Computed values

Formula; Space group; Case; Functional; Remark; Volume [Å³/atom]; experiment
HfZrO4; P-4m2; at 2 GPa; DFT-PBE; -; 11; -
Al2EuSi2; P-3m1, #164; -; DFT-PBEsol; -; 21; volume = 21.98 Å³/atom (293 K, diffraction)
ZrNb3Si4; Pm; -; DFT (LDA); -; 15; -
RbLiSn2Cl6; P4/mmm; at 3 GPa; DFT-PBE; -; 31; -
MgLu2O4; I4/mmm; -; r²SCAN+rVV10; -; 11; -
C15 MgZn2; Fd-3m; -; DFT-r2SCAN; -; 16; MgZn2 (P63/mmc): volume = 16.23 Å³/atom (diffraction)
3R-MoS2; -; +1.5% biaxial strain in the (0001) plane; PBE+D3(BJ); -; 18; unstrained MoS2 (R3m): volume = 17.61 Å³/atom (diffraction)
Ni3CdCs4F12; R-3m, #166; +3.6% biaxial strain in the (0001) plane; PET-OMat-S+D3(BJ) (machine-learned potential); -; 18; unstrained Ni3CdCs4F12 (R-3m): volume = 16.70 Å³/atom (diffraction)
Sn4Cu3Au4Pd; C2/m, #12; -; PET-OMat-S (machine-learned potential); -; 19; -
anatase HfO2; -; -; WC; -; 14; HfO2 (P21/c): volume = 11.53 Å³/atom (diffraction)
Sr2HfRuO6; P4/mmm; -; DFT (LDA); doubtful; 12; -
PbCs2O3; Cmc2_1, #36; -; DFT-PBEsol; -; 22; -
GeInSbS4; I-4m2, #119; -; PET-OMAD-S (machine-learned potential); -; 22; -
NbZrSi2O8; I-4m2; -; MACE-MPA-0 (machine-learned potential); -; 11; -
ordered In0.2Ga0.2Al0.6As; R3m, #160; -0.75% biaxial strain in the (0001) plane; PET-MAD-S 1.6 (machine-learned potential); -; 24; -
ordered W0.5Mo0.5N; Pmm2, #25; +1% biaxial strain in the (001) plane; PET-OMAD-S (machine-learned potential); -; 10; -
RuSrO3; Cmcm, #63; at 10 GPa; DFT-PBEsol; -; 11; RuSrO3 (Pnma) at ambient pressure: volume = 12.08 Å³/atom (diffraction)
cubic diamond (C); -; -1.5% biaxial strain in the (001) plane; DFT-PBE; -; 6; unstrained C (Fd-3m): volume = 5.67 Å³/atom (293 K, diffraction)
CoMo2S4; C2/m, #12; -2.25% biaxial strain in the (010) plane; GFN1-xTB (tight binding); -; 16; unstrained CoMo2S4 (C2/m): volume = 15.82 Å³/atom (diffraction)
Ga3B3N5As; P3m1, #156; -; rev-vdW-DF2; -; 10; -
SnTi2Ba3O9; Pmm2, #25; -0.8% uniaxial strain along [100]; SevenNet-0 (machine-learned potential); -; 14; -
Al2PtRh; P4/mmm, #123; -; DFT-PBE; -; 14; -
RhGe; F-43m, #216; -; PET-OMat-S (machine-learned potential); -; 21; RhGe (Pnma): volume = 15.01 Å³/atom (diffraction)
CdMgPI; P3m1, #156; -1% biaxial strain in the (0001) plane; r²SCAN+D3(BJ); -; 30; -